Computed values

crystal  space group  system  lab value  theory  formation enthalpy [eV per atom]
TiBe2C2  #164  -  -  r²SCAN+rVV10  -0.57
K3NaO2  #132  -  -  r2SCAN  -1.17
ZnFe2TcO6  R3  -  -  r2SCAN  -1.63
LiMnTe2  Pc  -  -  r2SCAN  -0.57
NaNiCl4  #43  -  -  r2SCAN  -1.11
EuPd3  #221  -  -  PBE  -0.57
Hf2Fe17  #166  -  -  r2SCAN  -0.01
sodium hydroxide (NaOH)  #44  -  NaOH (Cmcm): formation enthalpy -425.8 kJ/mol (powder, 298.15 K, solution calorimetry in water)  r²SCAN+D3  -1.45
Tl2ZrBr6  #225  -  -  HSEsol  -1.30
YScO3  Pnma  -  -  HSE06  -3.70
CaCd2Sb2  #164  -  -  r²SCAN+rVV10  -0.58
La5MgPdSi3  Imm2  no spin  -  r2SCAN  -0.67
Nb(BF4)F4  #13  -  -  r2SCAN  -3.15
RbMn4AsS3  #38  -  -  r²SCAN+rVV10  -0.97
Heusler LaCu2In  -  -  -  PBE  -0.28
BaBi2Te4  #122  -  -  r²SCAN+rVV10  -0.69
Ba3Co2O6  #139  -  -  r²SCAN+U  -2.18
RbAlGe3O8  #84  -  -  r²SCAN+rVV10  -2.25
La2Ni3As4  P-4m2  -  -  r2SCAN  -0.96
LiMnAs  #70  -  -  r2SCAN  -0.69
Zr2Ga  #140  -  formation enthalpy -160.2 kJ/mol (powder, high-temperature direct synthesis calorimetry)  r2SCAN  -0.53
InGaS3  R3m  -  -  r2SCAN  -0.77
KLiNiO2  #129  -  -  r2SCAN  -1.42
sodium ozonide (NaO3)  #44  -  -  r²SCAN+rVV10  -0.66
NbVMoO8  P1  -  -  r2SCAN  -2.44
YMnAs2  #166  -  -  r2SCAN  -0.95
ThNi2H2  #191  -  -  r2SCAN  -0.39
CsLuCdTe3  #63  -  -  PBE  -1.05
infinite-layer SrCuO2  #123  -  -  HSE06  -1.77
U2Si  P6/mmm  -  -  r2SCAN  -0.09
Li2BeGeO4  #7  -  -  PBE  -2.18
La2Y4Se11  Pm  -  -  r2SCAN  -1.96